formula, symmetry, case, lab value, functional, result
Cd₄SSeTe₂, #8, "(0 1 0) facet, 6.6 Å thick layer", -, MACE-MPA-0+D3(BJ) (machine-learned potential), surface energy σ 0.38 J/m^2
Zn₃MgO₄, #38, "neutral Zn vacancy defect (site 1 of 2), calculated in a cell of 32 atoms", "Zn3MgO4 (alloy, P63mc): band gap = 3.83 eV (film, optical absorption)", HSE06, computed largest spacing between adjacent energy levels near the Fermi level 1.671 eV; computed energy gap between occupied and unoccupied states 0.384 eV; net μ_spin per cell 2 μ_B; highest spin magnetic moment among all atomic sites 0.509 μ_B
Ti₃HfO₈, #21, "neutral Ti vacancy defect (site 1 of 2), calculated in a cell of 36 atoms", -, HSE03, computed largest spacing between adjacent energy levels near the Fermi level 2.494 eV; computed energy gap between occupied and unoccupied states 0.103 eV; net μ_spin per cell 4 μ_B; highest spin magnetic moment among all atomic sites 0.963 μ_B
rammelsbergite (nickel diarsenide), #58, "Co on the Ni site, site fraction 1/8", -, PBEsol, lattice parameter a 4.742 Å; b 5.754 Å; c lattice constant 3.495 Å; mean dopant–neighbour distance over the 6 closest atoms 2.321 Å; volumetric strain based on volume per atom -0.578 %